| compound | symmetry | system | method | remark | result | experiment |
|---|---|---|---|---|---|---|
| ordered Sn0.5Si0.5O2 | I-4 | cell parameters taken from GeSiO4 | PBE0 | - | calculated band gap 5.8 eV | - |
| La3FeAl2O9 | P-3m1 | - | GGA-PBE | - | formation energy -2.9 eV per atom | - |
| Mn2SbAs | P-6m2 | - | r²SCAN | - | magnetic moment 1.7 μB per atom | - |
| lanthana | P6/mmm | initial space group P-62m | r²SCAN | - | calculated band gap 1.9 eV | La2O3 (hexagonal, P-3m1): band gap = 5.8 eV |
| alpha-cesium chloride | - | (111) plane strained biaxially by -0.75% | PET-MAD-S 1.6 (machine-learned potential) | - | volume 35 Å³ per atom | unstrained CsCl (Pm-3m): volume = 35.04 Å³/atom (diffraction) |
| TiTaCu2 | Pmm2 | - | EAM (force field) | doubtful: it relaxed to a cell whose proportions differ from the given one's by over 8% | volume 15 Å³ per atom | - |
| CaIn2Si2 | P4mm | (001)-plane biaxial strain: +3%, cell clamped out of plane | GGA-PBEsol | doubtful | density of states within about 0.2 eV of the Fermi level 0.209 states/eV per atom | - |
| zincblende zinc sulphide | - | (001)-plane biaxial strain: +2%, cell clamped out of plane | GGA-PBEsol | - | energy relative to the unstrained cell 7.766 meV/atom; mean in-plane stress, positive in tension 3.133 GPa | - |